Calculated properties

formula & space group & case & theory & result & expt. \\
\hline
cubic barium metastannate & Pm-3m & at 5 gigapascals & PET-OMAD-S (machine-learned potential) & G_Hill 104.0 GPa; VRH Young's modulus 260.0 GPa; elastic modulus C11 321.6 GPa; elastic modulus C12 99.14 GPa; elastic modulus C44 99.44 GPa; Poisson's ratio (Voigt–Reuss–Hill average) 0.250 & BaSnO3 (Pm-3m) at ambient pressure: shear modulus = 99.9 GPa (polycrystal, 95% dense, ultrasonic pulse-echo), Young's modulus = 244 GPa (ceramic, 298 K, 95% dense), Poisson's ratio = 0.221 (polycrystal, 95% dense, ultrasonic pulse-echo) \\
rock-salt sodium fluoride & Fm-3m & - & PBE & G_Hill 29.34 GPa; VRH Young's modulus 72.25 GPa; elastic modulus C11 90.75 GPa; elastic modulus C12 21.84 GPa; elastic modulus C44 26.35 GPa & shear modulus = 30.7 GPa, Young's modulus = 76 GPa, C11 = 97 GPa (cubic, single crystal, 298 K), C12 = 24.3 GPa (295 K), C44 = 27.94 GPa (single crystal, 300 K) \\
boron monoarsenide & P-6m2 & - & rev-vdW-DF2 & G_Hill 38.49 GPa; VRH Young's modulus 94.88 GPa; elastic modulus C11 334.6 GPa; elastic modulus C12 94.34 GPa; elastic modulus C13 -0.39 GPa & BAs (cubic, F-43m): Young's modulus = 388 GPa (single crystal); BAs (zinc blende, F-43m): shear modulus = 128 GPa (single crystal, from measured elastic constants) \\
antiperovskite La3AlN & - & - & PET-OMAD-S (machine-learned potential) & G_Hill 30.24 GPa; VRH Young's modulus 78.48 GPa; elastic modulus C11 128.3 GPa; elastic modulus C12 32.69 GPa; elastic modulus C44 22.06 GPa; ω_max(Γ) of the simulation cell 350.5 cm⁻¹ & - \\
ordered Al0.5In0.5Sb & P-4m2 & - & PET-OMAD-S (machine-learned potential) & G_Hill 24.00 GPa; VRH Young's modulus 61.39 GPa; ω_max(Γ) of the simulation cell 303.0 cm⁻¹; mixing enthalpy with respect to F-43m AlSb and F-43m InSb 8.385 meV atom⁻¹; Poisson's ratio (Voigt–Reuss–Hill average) 0.279; aggregate compressional wave velocity VP 3.940 km s⁻¹ & - \\
ordered Zn0.5Hg0.5Se & P3m1 & - & PET-OMat-S (machine-learned potential) & G_Hill 18.73 GPa; VRH Young's modulus 49.64 GPa; elastic modulus C11 70.01 GPa; elastic modulus C12 36.72 GPa; elastic modulus C13 30.73 GPa; elastic modulus C33 91.48 GPa & - \\
CdHg3S4 & P-43m & - & PBEsol & G_Hill 16.05 GPa; VRH Young's modulus 44.23 GPa; ω_max(Γ) of the simulation cell 278.1 cm⁻¹; mixing enthalpy with respect to F-43m HgS and F-43m CdS 3.011 meV atom⁻¹; Poisson's ratio (Voigt–Reuss–Hill average) 0.378; aggregate compressional wave velocity VP 3.447 km s⁻¹ & - \\
ordered W0.5Mo0.5 & P4/nmm & - & PET-OMAD-S (machine-learned potential) & G_Hill 107.1 GPa; VRH Young's modulus 284.8 GPa; elastic modulus C11 436.7 GPa; elastic modulus C12 200.2 GPa; elastic modulus C13 198.2 GPa; elastic modulus C33 437.8 GPa & - \\
ordered In0.5Ga0.5P & P3m1 & - & PET-OMAD-S (machine-learned potential) & G_Hill 34.54 GPa; VRH Young's modulus 88.88 GPa; elastic modulus C11 114.9 GPa; elastic modulus C12 49.76 GPa; elastic modulus C13 36.87 GPa; elastic modulus C33 149.2 GPa & - \\
TiNi2Al & Fm-3m & - & PET-OMAD-S (machine-learned potential) & G_Hill 65.02 GPa; VRH Young's modulus 172.3 GPa; elastic modulus C11 210.6 GPa; elastic modulus C12 140.5 GPa; elastic modulus C44 98.22 GPa; Poisson's ratio (Voigt–Reuss–Hill average) 0.325 & TiNi2Al (phase not stated): Young's modulus = 262.3 GPa (reaction phase in brazed joint, nanoindentation) \\
antifluorite dicalcium germanide & - & - & PBEsol & G_Hill 24.80 GPa; VRH Young's modulus 60.94 GPa; elastic modulus C11 83.39 GPa; elastic modulus C12 14.44 GPa; elastic modulus C44 19.84 GPa; ω_max(Γ) of the simulation cell 237.7 cm⁻¹ & - \\
Ti2NbCN2 & I4/mmm & - & PET-MAD-S 1.6 (machine-learned potential) & G_Hill 160.8 GPa; VRH Young's modulus 400.1 GPa; elastic modulus C11 462.2 GPa; elastic modulus C12 209.4 GPa; elastic modulus C13 109.7 GPa; elastic modulus C33 566.0 GPa & - \\
ilmenite lithium metaniobate & - & - & PET-OMAD-S (machine-learned potential) & G_Hill 36.84 GPa; VRH Young's modulus 96.47 GPa; elastic modulus C11 208.0 GPa; elastic modulus C12 106.2 GPa; elastic modulus C13 22.28 GPa; elastic modulus C33 112.6 GPa & LiNbO3 (R3c): Young's modulus = 170 GPa; LiNbO3 (trigonal, R3c): shear modulus = 66.86 GPa (single crystal, 298 K, Hill average of single-crystal constants, adiabatic, ultrasonic pulse) \\
ScPd2Sn & Fm-3m & at the lattice parameters of YPd2Sn & PET-OMAD-S (machine-learned potential) & G_Hill 26.63 GPa; VRH Young's modulus 72.26 GPa; elastic modulus C11 100.5 GPa; elastic modulus C12 75.78 GPa; elastic modulus C44 44.27 GPa; Poisson's ratio (Voigt–Reuss–Hill average) 0.357 & - \\
TiNbCN & Pmm2 & - & MACE-MPA-0 (machine-learned potential) & G_Hill 87.37 GPa; VRH Young's modulus 237.0 GPa; Poisson's ratio (Voigt–Reuss–Hill average) 0.356; aggregate compressional wave velocity VP 7.834 km s⁻¹; transverse wave speed cT in a polycrystalline solid 3.703 km s⁻¹; θD from the mean sound velocity 560.1 K & TiNbCN (alloy, Fm-3m): Young's modulus = 460 GPa (sound velocity), Poisson's ratio = 0.22 (sound velocity) \\
Ga2AlNAs2 & I-4m2 & - & PBEsol & G_Hill 46.53 GPa; VRH Young's modulus 119.2 GPa; elastic modulus C11 164.7 GPa; elastic modulus C12 42.11 GPa; elastic modulus C13 67.57 GPa; elastic modulus C33 131.7 GPa & - \\
ordered Ba0.25Sr0.75 & Fm-3m & - & PET-OMAD-S (machine-learned potential) & G_Hill 6.31 GPa; VRH Young's modulus 15.74 GPa; ω_max(Γ) of the simulation cell 98.17 cm⁻¹; ΔH_mix from the Im-3m end members Ba and Sr 0.795 meV atom⁻¹; Poisson's ratio (Voigt–Reuss–Hill average) 0.247 & - \\
galena (lead monosulfide) & - & at 2 gigapascals & PET-OMAD-S (machine-learned potential) & G_Hill 26.53 GPa; VRH Young's modulus 69.55 GPa; elastic modulus C11 159.0 GPa; elastic modulus C12 12.43 GPa; elastic modulus C44 11.24 GPa; Poisson's ratio (Voigt–Reuss–Hill average) 0.311 & PbS (Fm-3m) at ambient pressure: shear modulus = 27.9 GPa (isotropic average of measured elastic constants), Young's modulus = 70.2 GPa (300 K, ultrasonic pulse-echo), Poisson's ratio = 0.27 (295 K, Voigt-Reuss-Hill average of measured elastic constants); PbS (cubic, Fm-3m) at ambient pressure: C44 = 24.8 GPa; PbS (galena, Fm-3m) at ambient pressure: C12 = 29.8 GPa (single crystal, 298 K); PbS (rock salt, Fm-3m) at ambient pressure: C11 = 127 GPa (300 K) \\
zinc-blende boron antimonide & - & - & LDA & G_Hill 90.22 GPa; VRH Young's modulus 213.0 GPa; elastic modulus C11 201.8 GPa; elastic modulus C12 65.57 GPa; elastic modulus C44 108.9 GPa & - \\
NaYSe2 & R-3m & -2.4% equibiaxial strain in (0001) & PBEsol & G_Hill 28.09 GPa; VRH Young's modulus 70.33 GPa; elastic modulus C11 101.8 GPa; elastic modulus C12 30.20 GPa; elastic modulus C13 26.14 GPa & - \\
CdZn2S3 & I-4m2 & - & PBEsol & G_Hill 26.85 GPa; VRH Young's modulus 71.64 GPa; elastic modulus C11 115.2 GPa; elastic modulus C12 37.28 GPa; elastic modulus C13 61.56 GPa & - \\
half-Heusler niobium iron antimonide & - & at 6 gigapascals & PBEsol & G_Hill 95.02 GPa; VRH Young's modulus 247.8 GPa; elastic modulus C11 382.2 GPa; elastic modulus C12 125.0 GPa; elastic modulus C44 77.46 GPa & - \\
NaCl-type silver monochloride & - & - & PBEsol & G_Hill 7.78 GPa; VRH Young's modulus 22.33 GPa; elastic modulus C11 77.87 GPa; elastic modulus C12 46.17 GPa; elastic modulus C44 4.62 GPa & shear modulus = 7.1 GPa, Young's modulus = 20 GPa, C11 = 60.1 GPa (single crystal, 293 K, ultrasonic), C12 = 36.2 GPa (NaCl type, single crystal, 298 K), C44 = 6.18 GPa (single crystal, 300 K) \\
NaTlSe2 & R-3m & - & MACE-MPA-0+D3(BJ) (machine-learned potential) & G_Hill 16.36 GPa; VRH Young's modulus 43.08 GPa; elastic modulus C11 63.06 GPa; elastic modulus C12 36.77 GPa; elastic modulus C13 25.62 GPa; elastic modulus C33 54.30 GPa & - \\
wurtzite indium mononitride & P6_3mc & +1.2% equibiaxial strain in (0001) & PBEsol & G_Hill 54.39 GPa; VRH Young's modulus 142.8 GPa; elastic modulus C11 207.0 GPa; elastic modulus C12 97.33 GPa; elastic modulus C13 83.13 GPa; elastic modulus C33 201.9 GPa & InN (P63mc): C11 = 225 GPa (film, grazing-incidence inelastic x-ray scattering), C13 = 108 GPa (film, grazing-incidence inelastic x-ray scattering), C33 = 265 GPa (film, grazing-incidence inelastic x-ray scattering); unstrained InN (wurtzite, P63mc): C12 = 104 GPa (300 K) \\
B4AsN3 & P-43m & - & PBEsol & G_Hill 236.3 GPa; VRH Young's modulus 548.2 GPa; ω_max(Γ) of the simulation cell 1138 cm⁻¹; mixing enthalpy with respect to F-43m BN and F-43m BAs 673.1 meV atom⁻¹; Poisson's ratio (Voigt–Reuss–Hill average) 0.160; empirical Vickers hardness estimate 35.69 GPa & - \\
calcium metagermanate & R-3c & - & PBEsol & G_Hill 33.74 GPa; VRH Young's modulus 87.88 GPa; elastic modulus C11 162.2 GPa; elastic modulus C12 69.49 GPa; elastic modulus C13 45.29 GPa & CaGeO3 (Pnma): shear modulus = 109.5 GPa (ultrasonic interferometry with synchrotron X-rays) \\
Hf2TaNbC4 & P4/mmm & - & MACE-MPA-0 (machine-learned potential) & G_Hill 212.9 GPa; VRH Young's modulus 520.8 GPa; elastic modulus C11 598.4 GPa; elastic modulus C12 212.0 GPa; elastic modulus C13 138.0 GPa; elastic modulus C33 646.9 GPa & - \\
rock-salt LiCl & Fm-3m & - & PBE & G_Hill 20.41 GPa; VRH Young's modulus 50.52 GPa; elastic modulus C11 52.34 GPa; elastic modulus C12 22.03 GPa; elastic modulus C44 24.90 GPa; Poisson's ratio (Voigt–Reuss–Hill average) 0.238 & shear modulus = 20.04 GPa (rock salt, 300 K, Hill average of single-crystal constants, ultrasonic pulse), Young's modulus = 47.97 GPa (NaCl structure, polycrystal, 298 K, Voigt-Reuss-Hill average of single-crystal constants, from single-crystal elastic constants), C11 = 49.4 GPa (single crystal, 300 K), C12 = 22.7 GPa (NaCl structure, single crystal, 4.2 K, adiabatic), C44 = 24.6 GPa (NaCl structure, single crystal, 298 K, adiabatic, ultrasonic), Poisson's ratio = 0.248 (rock salt, 295 K, Hill average of single-crystal constants, ultrasonic pulse) \\
Al3PN2 & P3m1 & - & PET-OMAD-S (machine-learned potential) & G_Hill 68.06 GPa; VRH Young's modulus 174.9 GPa; elastic modulus C11 223.0 GPa; elastic modulus C12 86.76 GPa; elastic modulus C13 73.37 GPa; elastic modulus C33 315.0 GPa & - \\
β-AgI & P63mc & - & PBEsol & G_Hill 6.33 GPa; VRH Young's modulus 17.89 GPa; elastic modulus C11 42.72 GPa; elastic modulus C12 30.88 GPa; elastic modulus C13 28.02 GPa & shear modulus = 4.39 GPa (wurtzite, 298 K, Hill average of measured single-crystal constants, ultrasonic pulse), Young's modulus = 12 GPa (β), C11 = 29.3 GPa (β, single crystal, 298 K, constant electric field), C12 = 21.3 GPa (β, single crystal, 298 K, constant electric field), C13 = 19.6 GPa (β, single crystal, 298 K, constant electric field) \\
dipotassium telluride & Fm-3m & at 1.5 gigapascals & PBEsol & G_Hill 6.74 GPa; VRH Young's modulus 18.30 GPa; elastic modulus C11 30.53 GPa; elastic modulus C12 16.86 GPa; elastic modulus C44 6.68 GPa & - \\